Simulation summary

AgGe2P3 in Imm2, #44 was studied in r²SCAN, where its cell volume per atom equals 20.9 Å^3/atom.
Nb3Mo3SnGe in R3 was studied in HISS, where its cell volume per atom equals 16.4 Å^3/atom.
Within SCAN, MgHfPd2 in Fm-3m, #225 is found to have a cell volume per atom of 16.5 Å^3/atom.
Pb3S2Te in P-3m1, #164 was studied in optPBE-vdW, where its cell volume per atom equals 30.1 Å^3/atom.
Sr2Cu3O5 in Cmmm, #65 (+1% biaxial strain in the (010) plane) was studied in GGA-PBEsol, where its cell volume per atom equals 13.1 Å^3/atom.
Within SevenNet-0+D3(BJ) (machine-learned potential), CIF3 in Cmc21, #36 is found to have a cell volume per atom of 19.8 Å^3/atom.
Within r²SCAN, TaFe4Au in F-43m, #216 (remark: doubtful) is found to have a cell volume per atom of 13.4 Å^3/atom.
Within WC, TaSi3C2Ge2 in P-4m2 is found to have a cell volume per atom of 14.5 Å^3/atom.
Within MACE-MPA-0 (machine-learned potential), NpPt2Ge2 in I4/mmm (remark: not the ground state) is found to have a cell volume per atom of 18.6 Å^3/atom.
Within GFN1-xTB (tight binding), Ti4CN3 in Cmmm, #65 (-1.6% uniaxial strain along [010]) is found to have a cell volume per atom of 9.3 Å^3/atom.
Ba2MnNbO6 in Fm-3m, #225 (spins alternating (001) planes) was studied in r²SCAN, where its cell volume per atom equals 13.3 Å^3/atom.
ramsdellite TiO2 in Pnma, #62 (-1.2% uniaxial strain along [001]) was studied in r²SCAN+D3(BJ), where its cell volume per atom equals 11.1 Å^3/atom. Experiment gives unstrained TiO2 (Pnma) a volume of 11.43 Å³/atom (diffraction).